Within r²SCAN, Ag₆InF₁₂ (space group R-3) is found to have a theoretical Eg (direct) of 0.11 eV.

C₁₂H₁₄MnN₄O₁₄ (space group P-1) was studied in HSE06, where its theoretical Eg (direct) equals 1.54 eV.

AgSnIrS3 (space group Cmcm) was studied in HSE06, where its theoretical Eg (direct) equals 0.57 eV, its bandgap calculated with spin–orbit coupling (SOC) equals 0.44 eV and its theoretical lowest direct bandgap including spin-orbit interaction equals 0.60 eV.

Within r²SCAN, Rb3NdV2O8 (space group P-3m1) (remark: 4f levels left out) is found to have a theoretical Eg (direct) of 3.89 eV.

Ga3Cl7 (space group Pna21) was studied in HSE06, where its theoretical Eg (direct) equals 5.06 eV and its bandgap calculated with spin–orbit coupling (SOC) equals 5.05 eV.

Ac₂HgF₈ (space group C2/m) was studied in r²SCAN, where its theoretical Eg (direct) equals 4.36 eV and its bandgap calculated with spin–orbit coupling (SOC) equals 3.93 eV.

Fr2LiRh3F12 (space group R-3m) was studied in HSE06, where its theoretical Eg (direct) equals 3.40 eV, its bandgap calculated with spin–orbit coupling (SOC) equals 3.26 eV and its theoretical lowest direct bandgap including spin-orbit interaction equals 3.26 eV.

Within HSE06, CuBrCl (space group Cm) is found to have a theoretical Eg (direct) of 2.38 eV.

SrPtCl6 (space group R-3m) was studied in HSE06, where its theoretical Eg (direct) equals 2.80 eV, its bandgap calculated with spin–orbit coupling (SOC) equals 2.84 eV and its theoretical lowest direct bandgap including spin-orbit interaction equals 2.84 eV.

Mg₂CrWO₆ (space group P2₁/c) was studied in HSE06, where its theoretical Eg (direct) equals 1.34 eV.

AgMgAlF₆ (space group P-31c) was studied in HSE06, where its theoretical Eg (direct) equals 5.14 eV and its bandgap calculated with spin–orbit coupling (SOC) equals 5.05 eV.

VAt2Cl (space group Cmcm) was studied in HSE06, where its theoretical Eg (direct) equals 0.78 eV.

RbKReF₆ (space group P-31c) was studied in HSE06, where its theoretical Eg (direct) equals 4.94 eV.

Within r2SCAN+rVV10, Cs₂TaI₆ (space group Fm-3m) is found to have a theoretical Eg (direct) of 0.45 eV and a bandgap calculated with spin–orbit coupling (SOC) of 0.16 eV.

Within HSE06, CsTl(SH)2 (space group I4/m) is found to have a theoretical Eg (direct) of 2.83 eV, a bandgap calculated with spin–orbit coupling (SOC) of 2.61 eV and a theoretical lowest direct bandgap including spin-orbit interaction of 2.61 eV.

Within HSE06, C₉H₈N₂O₇ (space group Fdd2) is found to have a theoretical Eg (direct) of 5.98 eV and a bandgap calculated with spin–orbit coupling (SOC) of 5.98 eV.

Within HSE06, BaCaFe₄O₈ (space group P-31m) is found to have a theoretical Eg (direct) of 4.74 eV.

Within HSE06, YbMnO3 (space group P63cm) is found to have a theoretical Eg (direct) of 2.61 eV. Measurements on it find an optical gap of 1.35 eV (powder, absorption edge).

Within r2SCAN+rVV10, C12H12Cl2CuN8O8 (space group C2/m) is found to have a theoretical Eg (direct) of 1.39 eV.

Ba₃ZrTi₂O₉ (space group P-3m1) was studied in GW (G0W0@r2SCAN), where its theoretical Eg (direct) equals 4.05 eV, its Z factor at the valence band edge equals 0.74, its renormalisation factor Z at the conduction-band minimum equals 0.75, its bandgap calculated with spin–orbit coupling (SOC) equals 3.84 eV and its theoretical lowest direct bandgap including spin-orbit interaction equals 3.99 eV.

AgCu₆VMo₅O₂₄ (space group P1) was studied in HSE06, where its theoretical Eg (direct) equals 2.44 eV.

Within r²SCAN, Li4BiCuO6 (space group C2) is found to have a theoretical Eg (direct) of 1.50 eV and a bandgap calculated with spin–orbit coupling (SOC) of 1.46 eV.

Rb₂LiRhBr₆ (space group P-3m1) was studied in r2SCAN+rVV10, where its theoretical Eg (direct) equals 1.70 eV.

Within HSE06, CsNaReH₉ (space group Pnma) is found to have a theoretical Eg (direct) of 6.25 eV, a bandgap calculated with spin–orbit coupling (SOC) of 6.08 eV and a theoretical lowest direct bandgap including spin-orbit interaction of 6.08 eV.